tetragonal ZrH2, under 8 GPa | GGA-PBEsol | phonon-limited resistivity at 300 K 10 μΩ cm
cubic BAs in F-43m, +2.4% axial strain in the [111] direction | GFN1-xTB (tight binding) | lowest optical phonon at the zone centre (negative if imaginary) 668.4 cm⁻¹
tetragonal WMoGe2Si2 in P4mm | GGA-PBEsol (remark: without LO-TO splitting) | highest zone-center phonon 376 cm⁻¹
tetragonal ScAlN2 in P-4m2, biaxial ε_∥ = -0.8%, (001) plane | GW (G0W0@PBE) | theoretical smallest direct gap 4.205 eV
α-Ti in P63/mmc, under 15 GPa | PET-OMAD-S (machine-learned potential) | elastic constant C44 33.97 GPa | Poisson's ratio (Hill average) 0.419 | longitudinal speed of sound in a polycrystal 5.986 km/s | transverse speed of sound in a polycrystal 2.231 km/s | elastic Debye temperature 306.3 K; vs expt.: Ti (P63/mmc) at ambient pressure: longitudinal speed of sound 6260 m/s (293 K), transverse speed of sound 3.125 km/s (polycrystal, 295 K); Ti (hcp, P63/mmc) at ambient pressure: Poisson's ratio 0.34; Ti (hexagonal, P63/mmc) at ambient pressure: C44 46.7 GPa (single crystal, 293 K); Ti (α, A3, P63/mmc) at ambient pressure: Debye temperature 415 K
tetragonal LaRu2Si2 in I4/mmm | GGA-PBEsol | formation energy -0.9 eV per atom
MoWAl6 in P4/mmm | EAM (force field) (remark: doubtful: it relaxed to a cell whose proportions differ from the given one's by over 8%; without LO-TO splitting) | highest zone-center phonon 276 cm⁻¹
trigonal CaMg2Bi2 in P-3m1 | GW (G0W0@LDA) | theoretical smallest direct gap 1.057 eV
trigonal InAuAgSn in P3m1 | GGA-PBEsol | phonon-limited resistivity at 300 K 11 μΩ cm
fluorite-type SrCl2 in Fm-3m, -3% uniaxial strain along [111] | PET-OMat-S (machine-learned potential) | energy relative to the unstrained cell 2.181 meV/atom | uniaxial stress, positive in tension -0.800 GPa
3C-GaP, +1% (001) biaxial strain, out-of-plane dimension fixed | GGA-PBE | electron effective mass 0.34 electron masses; vs expt.: unstrained GaP (F-43m): electron mass 0.35 m_e (298 K)
tetragonal Al2PSb in P-4m2, +0.75% axial strain in the [001] direction | GGA-PBEsol | elastic constant C13 49.24 GPa | elastic constant C33 101.6 GPa | elastic constant C44 44.83 GPa | energy relative to the unstrained cell 0.289 meV/atom | uniaxial stress, positive in tension 0.511 GPa | Poisson's ratio (Hill average) 0.271